[PBEsol] HfTiN2 (space group P4/mmm) (remark: without LO-TO splitting): highest optical phonon frequency at Γ = 579 cm⁻¹
[PBE] Ba₂BiNbO₆ (space group Amm2): calculated energy band gap = 0.63 eV [lab value: Ba2BiNbO6 (double perovskite, R-3): band gap 2.8 eV (film, 300 K, UV-vis-NIR absorption)]
[r2SCAN] Ga4TeSe3 (space group P3m1), +1.5% uniaxial strain along [1-100]: calculated energy band gap = 0.75 eV
[PBE] ordered SnS₀.₅Se₀.₅ (space group R-3m): K0 = 51 GPa
[r2SCAN] Sr₂RuNbO₆ (space group I4/m), -1.5% biaxial strain in the (001) plane: electronic DOS in a window of about ±0.2 eV centered on the Fermi energy = 0.258 states/eV per atom, spin polarization near the Fermi level = -99.58 %, maximum site-projected spin moment = 0.613 μB
[PBEsol] barium silicide (space group P-3m1), on the lattice of CaSi2 (remark: doubtful): Fermi velocity averaged over the Fermi surface = 5.804 10⁵ m/s
[PBE] Mn2PAs (space group Pmc21), +1.5% biaxial strain in the (001) plane: longest As bond length in the first coordination shell = 2.475 Å, strain perpendicular to the (001) plane = -0.915 %
[PBEsol] ordered SrSe₀.₂₅S₀.₇₅ (space group Pm-3m): atomic volume = 27.5 Å^3/atom
[rSCAN] NaCl-type caesium chloride (remark: doubtful): orientationally averaged effective hole mass (harmonic average) = 2.094 m0
[r²SCAN+rVV10] GeBi₃SbSe₇ (space group P3m1): electron effective mass m* = 0.16 m0
[PBEsol] InGa₂P₃ (space group R3), at 4.5 GPa: atomic volume = 21.0 Å^3/atom
[PET-OMat-S (machine-learned potential)] trigonal kalsilite (KAlSiO₄), -2% biaxial strain in the (0001) plane: E(ε) − E(0) = 4.668 meV/atom, ⟨σ∥⟩ (tension positive) = -2.588 GPa
[PBE] In₅AlN₆ (space group R3), -3.6% biaxial strain in the (0001) plane, other dimensions held: orientationally averaged effective hole mass (harmonic average) = 0.152 m0, ⟨σ∥⟩ (tension positive) = -13.29 GPa
[PBE] ordered InP₀.₁₂₅As₀.₈₇₅ (space group R3), -1.5% uniaxial strain along [1-100]: mean lateral strain ε_lat = 0.426 %
[HSE06@PBE] InGaAlP₃ (space group P3m1), +1% biaxial strain in the (10-10) plane: calculated direct gap Eg,dir = 1.932 eV
[PBE] ordered Hf₀.₅Zr₀.₅S₂, two-dimensional crystal: E_vac − E_CBM = 5.33 eV
[PBEsol] ordered Zr₀.₇₅Hf₀.₂₅O₂ (space group P-4m2), +1% biaxial strain in the (001) plane: unit-cell edge length a = 3.614 Å, unit-cell edge length c = 10.29 Å, density = 7.170 g/cm^3, average nearest-neighbor distance = 2.081 Å, shortest Zr–neighbor distance in the first coordination shell = 2.084 Å, longest Zr bond length in the first coordination shell = 2.084 Å
[MACE-MPA-0 (machine-learned potential)] silver tantalate (space group Cmcm) (remark: doubtful: it relaxed to a cell whose proportions differ from the given one's by over 8%): formation enthalpy = -2.07 eV atom⁻¹
[PBE+U] Sr₃NiV₂O₉ (space group P-3m1): net spin moment = 0.13 Bohr magnetons per atom
[PET-OMAD-S (machine-learned potential)] SnCdS₂ (space group P4/mmm), +2% uniaxial strain along [100] (remark: without LO-TO splitting): highest optical phonon frequency at Γ = 200 cm⁻¹
[optB88-vdW] Ga₂In₂AsSb₃ (space group Pm): calculated energy band gap = 0.00 eV
[PBEsol] TaNbAsP (space group Imm2), -3% biaxial strain in the (010) plane: unit-cell edge length a = 3.259 Å, b-axis lattice constant = 3.490 Å, unit-cell edge length c = 11.12 Å, density = 9.970 g/cm^3, average nearest-neighbor distance = 2.513 Å, shortest P–neighbor distance in the first coordination shell = 2.474 Å
[HSE06@PBE] Ge₂CO₂ (space group I-4m2): calculated energy band gap = 2.69 eV
[SevenNet-l3i5 (machine-learned potential)] dipotassium hexachlorotungstate (space group Fm-3m): longitudinal wave velocity of the polycrystalline aggregate = 2.288 km s⁻¹, transverse wave speed cT in a polycrystalline solid = 1.101 km s⁻¹, Debye temperature from elastic wave velocities = 120.9 K
[HSE06] Sr₂SnFeO₆ (space group Fm-3m): calculated energy band gap = 0.00 eV
[PBEsol] titanium monosilicide (space group Cmmm), -3% biaxial strain in the (001) plane: longest Ti bond length in the first coordination shell = 2.785 Å, strain perpendicular to the (001) plane = 2.574 %
[PBEsol] ZrTaNb₂N₄ (space group Pmm2), +1.2% biaxial strain in the (001) plane: unit-cell edge length a = 3.037 Å, b-axis lattice constant = 5.570 Å, unit-cell edge length c = 5.160 Å, density = 9.780 g/cm^3, average nearest-neighbor distance = 2.204 Å, shortest Ta–neighbor distance in the first coordination shell = 2.196 Å
[LAK] tetranickel nitride (space group P-43m): electronic DOS in a window of about ±0.2 eV centered on the Fermi energy = 0.829 states/eV per atom
[revTPSS] MgSn₂O₃ (space group P3m1) (remark: doubtful: the gap is so narrow that the bands may be inverted): orientationally averaged effective hole mass (harmonic average) = 1.534 m0
[PBEsol] Na₄BaCS (space group P-6m2): atomic volume = 25.0 Å^3/atom
[PET-MAD-S 1.6 (machine-learned potential)] HgBiO₂ (space group P4mm): atomic volume = 18.5 Å^3/atom
[LDA] Al₂NP (space group R3m): formation enthalpy = -0.79 eV atom⁻¹